First-principles data

With HSE06, we obtain for Zn<sub>24</sub>S<sub>23</sub> (space group Cm) a calculated band-gap energy of 3.12 eV.
With r2SCAN, we obtain for Zn11VO12 (space group R3) a calculated band-gap energy of 0.00 eV.
With HSE06, we obtain for AgTa<sub>3</sub>V<sub>2</sub>O<sub>13</sub> (space group R-3c) a calculated band-gap energy of 3.55 eV.
Calculations on MnTi7O16 (space group P21/m) with r2SCAN yield a calculated band-gap energy of 2.26 eV.
Calculations on Ba<sub>4</sub>Mo<sub>3</sub>O<sub>12</sub>(AsO<sub>4</sub>) (space group C2) with HSE06 yield a calculated band-gap energy of 0.76 eV.
Calculations on CuH2S4 (space group C2/m) with r2SCAN+rVV10 yield a calculated band-gap energy of 0.00 eV.
Calculations on Li<sub>3</sub>MgBeAl<sub>7</sub>Sb<sub>4</sub>Te<sub>8</sub> (space group P1) with HSE06 yield a calculated band-gap energy of 2.03 eV.
Calculations on Ag<sub>15</sub>MgSiP<sub>15</sub>N<sub>32</sub> (space group P1) with r2SCANh yield a calculated band-gap energy of 3.13 eV.
With r2SCAN+U, we obtain for NiV<sub>2</sub>O<sub>6</sub> (space group Pbam) a calculated band-gap energy of 1.96 eV.
Calculations on Ca<sub>7</sub>Ta<sub>16</sub>TeO<sub>48</sub> (space group I-42m) with r2SCANh yield a calculated band-gap energy of 1.83 eV.
With HSE06, we obtain for ZnSnP<sub>2</sub> (space group P-4m2) a calculated band-gap energy of 1.32 eV. In experiments on ZnSnP2 (chalcopyrite, I-42d), the band gap is 1.6 eV.
Calculations on Mg<sub>3</sub>Se<sub>2</sub>I<sub>2</sub> (space group R-3m) with HSE06 yield a calculated band-gap energy of 3.11 eV.
With HSE06, we obtain for NaSnP (space group P-3m1) a calculated band-gap energy of 1.11 eV. In the lab, NaSnP (P63mc) shows an optical gap of 0.95 eV (from a Tauc plot for an indirect gap, at an unstated temperature, by diffuse reflectance).
Calculations on MgTiTeO<sub>6</sub> (space group P4<sub>2</sub>nm) with HSE06 yield a calculated band-gap energy of 3.62 eV.
Calculations on AlSiCN (space group P3m1) with r2SCAN+rVV10 yield a calculated band-gap energy of 0.83 eV.
Calculations on Cs<sub>2</sub>Cd<sub>2</sub>O<sub>3</sub> (space group C2/m) with r2SCANh yield a calculated band-gap energy of 2.06 eV.
Calculations on Ba<sub>3</sub>V<sub>2</sub>O<sub>8</sub> (space group R-3m) with DD-r2SCANH with spin-orbit coupling yield a calculated band-gap energy of 6.65 eV. When it is measured, the band gap is 3.8 eV (powder, diffuse reflectance).
Calculations on In3GaSeS5 (space group P3m1) with HSE06 yield a calculated band-gap energy of 1.22 eV.
With HSE06, we obtain for ZnO (space group P6<sub>3</sub>/m) a calculated band-gap energy of 2.72 eV. Measurements on ZnO (wurtzite, P63mc) find a band gap of 3.44 eV (direct, low temperature).
With PBEsol, we obtain for Hf<sub>2</sub>TaNbC<sub>4</sub> (space group R-3m) a calculated band-gap energy of 0.00 eV.
Calculations on Al2TeO6 (space group P42/mnm) with G0W0 with spin-orbit coupling yield a calculated band-gap energy of 5.36 eV.
Calculations on Ba4Sr3IClF12 (space group P-6) with DD-r2SCANH with spin-orbit coupling yield a calculated band-gap energy of 8.13 eV.
Calculations on Sc<sub>3</sub>BO<sub>6</sub> (space group Pnma) with HSE06 yield a calculated band-gap energy of 6.11 eV.
With HSE06, we obtain for CdZnP<sub>4</sub> (space group P2<sub>1</sub>/c) a calculated band-gap energy of 1.52 eV.